{"compound": "CaIrO3-type aluminum(III) oxide", "system": "at 1.5 gigapascals", "method": "PET-MAD-S 1.6 (machine-learned potential)", "volume [Å³ per atom]": 8, "measured": "Al2O3 (R-3c) at ambient pressure: volume 8.47 Å³/atom (diffraction)"}
{"compound": "FeGaAl", "space_group": "I4mm, #107", "system": "at 8 gigapascals", "method": "WC", "volume [Å³ per atom]": 12}
{"compound": "Sn4S3Te", "space_group": "Cmmm, #65", "system": "at 6 gigapascals", "method": "GGA-PBEsol", "volume [Å³ per atom]": 23}
{"compound": "body-centered cubic metallic silver", "system": "uniaxial strain ∥ [001]: +1.2%", "method": "DFT-LDA", "volume [Å³ per atom]": 16, "measured": "unstrained Ag (Fm-3m): volume 17.05 Å³/atom (293 K, diffraction)"}
{"compound": "Cd3Be5S4Se4", "space_group": "P3m1", "system": "at 4 GPa", "method": "r²SCAN", "volume [Å³ per atom]": 19}
{"compound": "KAcCl4", "space_group": "Imma, #74", "method": "HSE", "volume [Å³ per atom]": 31}
{"compound": "YZr2Co4Zn", "space_group": "R-3m, #166", "method": "MACE-MPA-0 (machine-learned potential)", "remark": "doubtful: it relaxed to a cell whose proportions differ from the given one's by over 8%", "volume [Å³ per atom]": 16}
{"compound": "W2SSe3", "space_group": "P3m1", "method": "r2SCAN+D3(BJ)", "volume [Å³ per atom]": 20}